Computed values

Formula, Symmetry, Case, Theory, Remark, Result, expt.
Ta₃Ge₅Si, C2, "neutral V_Ta defect (next to 9 Ge and 1 Si), 27-atom supercell, elemental reference states", PET-OMat-S (machine-learned potential), -, energy of formation 2.44 eV, -
WC-type MoN, P-6m2, "(11-20) surface, 10.0 Å film", rev-vdW-DF2, -, DOS near EF (about ±0.2 eV) 0.573 states/eV per atom, -
perovskite LuCrO₃(100) surface, -, thickness t = 8.2 Å, PET-OMat-S (machine-learned potential), not the ground state, surface energy γ 1.62 J m-2, -
InTe(101̄0) surface, P6₃/mmc, thickness t = 11.2 Å, DFT-LDA, doubtful, DOS near EF (about ±0.2 eV) 0.370 states/eV per atom, -
ZnF₂, Fm3̄m, -, revPBE, -, cell volume per atom 11.1 Å³ per atom, ZnF2 (P42/mnm): volume 11.55 Å³/atom (diffraction)
Al4As3P, P-43m, -, WC, -, conduction-band effective mass 0.37 m_0, -
C15 HfW₂, Fd3̄m, "vanadium-for-tungsten substitution, site fraction 1/16", DFT (r2SCAN), -, unit-cell edge length a 7.567 Å; average of the 6 shortest interatomic distances from the doping site 2.649 Å; relative variation of the volume per atom -0.751 %, -
SnSi₂CGe₂(010) surface, Cm, thickness t = 5.5 Å, DFT-LDA, -, DOS near EF (about ±0.2 eV) 0.353 states/eV per atom, -
ScCu₂AlO₄, P3̄m1, "neutral V_Sc defect, 32-atom simulation cell", DFT (r2SCAN), -, mean outward relaxation of the nearest neighbours around the defect 0.131 Å; displacement d_max of the most displaced host atom 0.172 Å, -
Pb₄SO₃, Pm, -, DFT (PBE), doubtful: it includes the strain energy of another functional's geometry, energy relative to the composition-weighted average of PbO and PbS in their Pbcm forms 153.5 meV/atom, -
GeBi₂S₂Te₂, R3m, -, rev-vdW-DF2, doubtful: it includes the strain energy of another functional's geometry, E_f -0.22 eV/atom, -
ZrMoN₂(112̄0) surface, P6̄m2, thickness t = 4.5 Å, DFT-LDA, -, DOS near EF (about ±0.2 eV) 0.561 states/eV per atom, -
Ga₂Al₂NAs₃, Cm, -, GFN1-xTB (tight binding), -, cell volume per atom 19.5 Å³ per atom, -
ZrSSe, P3m1, "sheet, 5 layers", r2SCAN+rVV10, doubtful, conduction band minimum below the vacuum level 5.56 eV, -
TiAl₂, -, "(010) film, roughly 12 Å in thickness, outermost Al sites occupied by Ru", DFT (PBEsol), -, mean nearest-neighbour (NN) spacing 2.684 Å; thickness t measured between outermost atomic centres 10.14 Å; distance from a substituent to the closest unsubstituted atom of the slab 2.601 Å, -
HfZrS4, C2/m, "sheet, 1 layer", PBE+D3(BJ), -, ionisation energy 6.36 eV, -
Sc₂AlN₃(001) surface, I4/mmm, thickness t = 19.5 Å, DFT (PBE), -, conduction band minimum below the vacuum level 2.99 eV, -
Ru, -, "(10-10) film, roughly 12 Å in thickness, outermost Ru sites occupied by Cu", DFT (r2SCAN), -, work function φ 5.02 eV, -
KAgSiO₃(001) surface, C2/c, thickness t = 5.0 Å, MACE-MPA-0 (machine-learned potential), -, surface energy γ 0.03 J m-2, -
ordered W₀.₅Mo₀.₅SSe, Pm, "Ta_Mo defect (site 2 of 2), site fraction 1/4", DFT (PBE), doubtful, calculated largest gap near EF 0.603 eV, "W0.5Mo0.5SSe (alloy, P63/mmc): optical gap 1.74 eV (nanostructure, UV-Vis absorbance)"
rock-salt SnSe(110) surface, Fm3̄m, thickness t = 19.2 Å, DFT (r2SCAN), -, work function φ 4.17 eV, SnSe (Pnma): work function 3.9 eV
MgNi2Ga, Fm-3m, "(110) surface, 8.3 Å film", DFT-LDA, -, work function φ 4.48 eV, -
K2PO3F, Pnma, -, DFT (r2SCAN), -, unit-cell edge length a 7.547 Å; b-axis lattice constant 5.930 Å; unit cell dimension c 10.06 Å, "a = 7.543, b = 5.953, c = 10.16 Å (Structure determination, on the paper's own axes)"
GaAl₂N₃, Cmc2₁, -, HSE06@PBE, -, calculated band gap 4.76 eV, "GaAl2N3 (alloy, P63mc): band gap 4.87 eV (film, optical transmittance and reflectance)"